1. Ta₂SnO₆ (C2/m): WC (remark: doubtful: it includes the strain energy of another functional's geometry) formation energy from the elements -2.55 eV per atom
2. ordered PbSe₀.₈Te₀.₂ (P-3m1): PET-OMat-S (machine-learned potential) formation energy from the elements -0.45 eV per atom
3. CO₂ (carbon dioxide) (Pa-3): HSE06+D3 average electron effective mass 0.71 m_0
4. Pb₆CdSnS₈ (P2/m): TPSS (remark: doubtful: the gap is so narrow that the bands may be crossed or inverted) calculated minimum direct band gap 0.132 eV
5. FeSn (iron monostannide) (C2/m), ↑↓↑↓ spin stacking of (010) planes: r2SCAN total magnetic moment per atom 0.00 μB/atom
6. C₁₃H₁₁Br₂N₂Sb (Cm): r2SCAN shortest bond length from Br to its first coordination sphere 2.729 angstrom, distance from Br to its farthest first-shell neighbor 3.023 angstrom
7. Pt₉LiAg₂ (P-3m1), biaxial ε∥ = -0.8%, (0001) plane: r2SCAN lattice constant a 5.517 angstrom, lattice parameter c 6.882 angstrom, density ρ 18.11 g/cm3, mean nearest-neighbour distance 2.741 angstrom, shortest bond length from Pt to its first coordination sphere 2.726 angstrom, distance from Pt to its farthest first-shell neighbor 2.857 angstrom
8. Cd₂Zn₄S₂TeSe₃ (Cm): HSE06 calculated band gap 1.77 eV
9. SiO₂ (silicon dioxide) (P2₁/c), biaxial ε∥ = -2.25%, (100) plane: HSE06 calculated minimum direct band gap 7.441 eV, harmonic mean of the directional hole effective masses 2.464 m_0 [measured: unstrained SiO2 (P42/mnm): optical gap 8.75 eV (single crystal, 290 K, optical absorption threshold)]
10. ordered Mg₀.₅Zn₀.₅Rh₂Ga (P4/mmm), ordered P4/mmm structure with 100% unlike-atom pairs: PET-OMat-S (machine-learned potential) average volume per atom 14.1 Å³ per atom
11. HfSi (F-43m): MACE-MPA-0 (machine-learned potential) average volume per atom 28.1 Å³ per atom [measured: HfSi (Pnma): volume 16.97 Å³/atom (diffraction)]
12. SnS₂ (tin(IV) sulfide) (P2₁/c), biaxial ε∥ = -2%, (100) plane: rev-vdW-DF2 strain energy per atom 2.981 meV per atom, half-trace of the in-plane stress tensor (compression negative) -0.798 GPa